ScNb2B4 (Immm) was studied in r2SCAN+rVV10, where its V/N equals 10.7 Å³/atom. Within PBEsol, SnGe3S2Te2 (Cm) is found to have a V/N of 24.1 Å³/atom. Within optPBE-vdW, Sc2BiSe (C2/m) is found to have a V/N of 24.0 Å³/atom. Within r2SCAN, SrCuMnSe3 (Cmcm) is found to have a V/N of 21.9 Å³/atom. Within PET-OMat-S+D3(BJ) (machine-learned potential), Sc2Te3 (R-3c) is found to have a V/N of 29.2 Å³/atom. When Sc2Te3 (Fddd) is measured, the volume is 29.41 Å³/atom (298 K, diffraction). Within r2SCAN, AgF2H (R-3m) is found to have a V/N of 13.9 Å³/atom. Within SCAN+rVV10, ZrMo2O8 (P-3m1) (remark: doubtful: it relaxed to a cell whose proportions differ from the given one's by over 8%) is found to have a V/N of 15.3 Å³/atom. In experiments on ZrMo2O8 (C2/c), the volume is 13.00 Å³/atom (diffraction). BaCaCdAs2 (Cmc2_1) was studied in r2SCAN, where its V/N equals 28.5 Å³/atom. Within MACE-MPA-0 (machine-learned potential), rhombohedral LaAlO3 (R-3c) is found to have a V/N of 11.2 Å³/atom. Measurements on it find a volume of 10.85 Å³/atom (diffraction). Ti13Ni2 (P-1) was studied in EAM (force field), where its V/N equals 16.9 Å³/atom. ZnHg3S2TeSe (Imm2) was studied in N12, where its V/N equals 27.2 Å³/atom. Within PET-MAD-S 1.6 (machine-learned potential), Rh2AgSn4 (R-3m) is found to have a V/N of 21.2 Å³/atom. RhNiSi4 (R-3m) was studied in r2SCAN+rVV10, where its V/N equals 13.9 Å³/atom. Ba2PbSrO4 (Cmmm) was studied in MACE-MPA-0 (machine-learned potential), where its V/N equals 20.0 Å³/atom. EuGa4 (I4/mmm) was studied in SevenNet-0 (machine-learned potential), where its V/N equals 21.0 Å³/atom. As measured, it has a volume of 20.94 Å³/atom (diffraction). Within HSE06, Fe6Ga2B (P-62m) (remark: doubtful) is found to have a V/N of 12.0 Å³/atom.